Simulation summary

According to HSE06, CaMg<sub>3</sub>H<sub>8</sub> (Immm, no. 71) has a calculated width of the largest electronic gap close to E<sub>F</sub> of 3.870 eV and a calculated HOMO-LUMO gap of 3.870 eV. According to PBE, neutral V<sub>N</sub> (site 5 of 8) in GeSi<sub>2</sub>N<sub>4</sub> (Pm, no. 6) (28 atoms per supercell) has a calculated width of the largest electronic gap close to E<sub>F</sub> of 1.213 eV and a calculated HOMO-LUMO gap of 0.000 eV. According to PBEsol, ordered Zn<sub>0.75</sub>Cd<sub>0.25</sub>As<sub>2</sub> (C222, no. 21) has a calculated width of the largest electronic gap close to E<sub>F</sub> of 0.283 eV and a calculated HOMO-LUMO gap of 0.283 eV. According to mBJ, O<sub>N</sub> (site 2 of 2) in β-Si<sub>3</sub>N<sub>4</sub> (substitution level 1/16) has a calculated width of the largest electronic gap close to E<sub>F</sub> of 5.370 eV and a calculated HOMO-LUMO gap of 0.000 eV. Experimentally, undoped Si3N4 (amorphous) has a band gap of 5.0 eV (298 K). At the PBE level, In<sub>Zn</sub> (site 2 of 4) in MgZn<sub>2</sub>O<sub>3</sub> (Cm, no. 8) (substitution level 1/12) shows a calculated width of the largest electronic gap close to E<sub>F</sub> of 1.283 eV and a calculated HOMO-LUMO gap of 0.000 eV. In experiments on MgZn2O3 (alloy, P63mc), the band gap is 3.99 eV (film, optical transmission). At the r2SCAN level, LiCdPO4 (C2) (under +1.6% of biaxial strain in the (110) plane) shows a calculated width of the largest electronic gap close to E<sub>F</sub> of 3.595 eV and a calculated HOMO-LUMO gap of 3.595 eV. At the PBEsol level, Mn substituting for Zn in MgZnO2 (P3m1) (under +3% of biaxial strain in the (0001) plane, 1 in 9) shows a calculated width of the largest electronic gap close to E<sub>F</sub> of 0.727 eV and a calculated HOMO-LUMO gap of 0.103 eV. In experiments on MgZnO2 (alloy, P63mc), the band gap is 4.5 eV (film). According to PBE, a neutral vacant N site (site 6 of 6) in Sc8InGaAl2N12 (P-1) (24 atoms per supercell) has a calculated width of the largest electronic gap close to E<sub>F</sub> of 0.346 eV and a calculated HOMO-LUMO gap of 0.000 eV. According to r²SCAN+D3(BJ)-ATM, I<sub>Te</sub> (site 3 of 3) in ordered La<sub>2</sub>S<sub>1.5</sub>Te<sub>1.5</sub> (Cm, no. 8) (substitution level 1/9) (remark: doubtful: the moment doesn't fit the electron count, so bands are partly filled on this k-mesh) has a calculated width of the largest electronic gap close to E<sub>F</sub> of 1.105 eV and a calculated HOMO-LUMO gap of 0.000 eV. At the HSE06@PBE level, neutral Cd<sub>Mg</sub> in MgCdZnO<sub>3</sub> (P-3m1, no. 164) (48 atoms per supercell) shows a calculated width of the largest electronic gap close to E<sub>F</sub> of 1.831 eV and a calculated HOMO-LUMO gap of 1.831 eV. According to LDA, a neutral Si-on-Ge antisite (site 1 of 2) in SnGe2SiO8 (P2) (24-atom cell) has a calculated width of the largest electronic gap close to E<sub>F</sub> of 2.583 eV and a calculated HOMO-LUMO gap of 2.583 eV. At the WC level, ordered Mg<sub>0.5</sub>Zn<sub>0.5</sub>Sn<sub>2</sub>O<sub>5</sub> (Amm2, no. 38) shows a calculated width of the largest electronic gap close to E<sub>F</sub> of 1.386 eV and a calculated HOMO-LUMO gap of 1.386 eV. According to WC, GaAl<sub>5</sub>P<sub>4</sub>Sb<sub>2</sub> (P1, no. 1) has a calculated width of the largest electronic gap close to E<sub>F</sub> of 0.321 eV and a calculated HOMO-LUMO gap of 0.321 eV. According to LDA, Si<sub>C</sub> in C (Fd-3m, no. 227) (substitution level 1/54) has a calculated width of the largest electronic gap close to E<sub>F</sub> of 3.810 eV and a calculated HOMO-LUMO gap of 3.810 eV. Measurements on undoped C (diamond, Fd-3m) find a band gap of 5.5 eV (300 K). At the PBEsol level, Al<sub>3</sub>As<sub>2</sub>Sb (I-4m2, no. 119) shows a calculated width of the largest electronic gap close to E<sub>F</sub> of 1.023 eV and a calculated HOMO-LUMO gap of 1.023 eV. According to HSE06@PBE, Ge3Si3N8 (Pm) has a calculated width of the largest electronic gap close to E<sub>F</sub> of 4.855 eV and a calculated HOMO-LUMO gap of 4.855 eV. At the PBE+D3 level, ordered GaTe<sub>0.25</sub>Se<sub>0.5</sub>S<sub>0.25</sub> (P2/m, no. 10) shows a calculated width of the largest electronic gap close to E<sub>F</sub> of 0.714 eV and a calculated HOMO-LUMO gap of 0.714 eV. According to HSEsol, neutral Ge<sub>Si</sub> (next to 2 Ge and 2 Si) in Ge<sub>2</sub>Si (C2/m, no. 12) (36 atoms per supercell) has a calculated width of the largest electronic gap close to E<sub>F</sub> of 0.862 eV and a calculated HOMO-LUMO gap of 0.862 eV. According to AM05, In<sub>Ga</sub> in corundum-type Ga<sub>2</sub>O<sub>3</sub> (substitution level 1/16) has a calculated width of the largest electronic gap close to E<sub>F</sub> of 2.092 eV and a calculated HOMO-LUMO gap of 2.092 eV. When undoped Ga2O3 (α, corundum, R-3c) is measured, the band gap is 5.1 eV. At the HSE06@PBE level, neutral Si<sub>Ge</sub> (site 2 of 2) in ordered Ge<sub>0.75</sub>Si<sub>0.25</sub>O<sub>2</sub> (P2/m, no. 10) (48 atoms per supercell) shows a calculated width of the largest electronic gap close to E<sub>F</sub> of 4.367 eV and a calculated HOMO-LUMO gap of 4.367 eV. At the PBE level, FeSi-type RuSi (P213) shows a calculated width of the largest electronic gap close to E<sub>F</sub> of 0.220 eV and a calculated HOMO-LUMO gap of 0.220 eV. Experiment gives it a band gap of 0.31 eV (activated resistivity). According to r2SCAN, neutral Cd<sub>i</sub> in B1 CdS (32 atoms per supercell) has a calculated width of the largest electronic gap close to E<sub>F</sub> of 0.745 eV and a calculated HOMO-LUMO gap of 0.000 eV. Measurements on undoped CdS (phase not stated) find a band gap of 2.4 eV (bulk crystal). At the PBE level, neutral V<sub>Ge</sub> in TiGeO<sub>4</sub> (P-42<sub>1</sub>m, no. 113) (24 atoms per supercell) (remark: doubtful: the moment doesn't fit the electron count, so bands are partly filled on this k-mesh) shows a calculated width of the largest electronic gap close to E<sub>F</sub> of 1.792 eV and a calculated HOMO-LUMO gap of 0.000 eV. According to PBEsol, wurtzite AlAs (P6<sub>3</sub>mc, no. 186) has a calculated width of the largest electronic gap close to E<sub>F</sub> of 1.640 eV and a calculated HOMO-LUMO gap of 1.640 eV. As measured, AlAs (F-43m) has a band gap of 2.16 eV. According to LDA, ordered In<sub>0.25</sub>Ga<sub>0.5</sub>Al<sub>0.25</sub>As (P1, no. 1) has a calculated width of the largest electronic gap close to E<sub>F</sub> of 0.482 eV and a calculated HOMO-LUMO gap of 0.482 eV. At the WC level, neutral Pb<sub>i</sub> in rock-salt PbSe (32 atoms per supercell) shows a calculated width of the largest electronic gap close to E<sub>F</sub> of 0.253 eV and a calculated HOMO-LUMO gap of 0.000 eV. In experiments on undoped PbSe (Fm-3m), the band gap is 0.27 eV (approximate). At the r²SCAN+D3(BJ) level, Hg<sub>Ga</sub> (next to 1 Ga and 3 Se) in ordered GaSe<sub>0.5</sub>S<sub>0.5</sub> (P-6m2, no. 187) (substitution level 1/16) shows a calculated width of the largest electronic gap close to E<sub>F</sub> of 1.147 eV and a calculated HOMO-LUMO gap of 0.000 eV. At the PBEsol level, neutral V<sub>Si</sub> (site 3 of 5) in SnSi<sub>5</sub>C<sub>6</sub> (P3m1, no. 156) (48 atoms per supercell) (remark: doubtful) shows a calculated width of the largest electronic gap close to E<sub>F</sub> of 0.743 eV. According to PBEsol, Se<sub>Br</sub> in ordered CsI<sub>0.5</sub>Br<sub>0.5</sub> (P4/mmm, no. 123) (substitution level 1/8) has a calculated width of the largest electronic gap close to E<sub>F</sub> of 3.098 eV and a calculated HOMO-LUMO gap of 0.000 eV. At the RPBE level, B substituting for C (site 5 of 5) in SiC (P3m1) (1 in 20) shows a calculated width of the largest electronic gap close to E<sub>F</sub> of 1.142 eV and a calculated HOMO-LUMO gap of 0.000 eV. Experimentally, undoped SiC (6H, P63mc) has a band gap of 3.05 eV (298 K). According to r2SCAN, neutral Y<sub>i</sub> in ordered YGa<sub>0.5</sub>In<sub>0.5</sub>N<sub>2</sub> (R-3m, no. 166) (32 atoms per supercell) has a calculated width of the largest electronic gap close to E<sub>F</sub> of 0.744 eV and a calculated HOMO-LUMO gap of 0.000 eV. At the PW91 level, ordered Si<sub>0.5</sub>Ge<sub>0.5</sub> (Pmm2, no. 25) shows a calculated width of the largest electronic gap close to E<sub>F</sub> of 0.386 eV and a calculated HOMO-LUMO gap of 0.386 eV. When Si0.5Ge0.5 (alloy, amorphous) is measured, the optical gap is 1.45 eV (film, hydrogenated a-Si,Ge:H, about 50 at.% Ge, glow discharge, Tauc plot).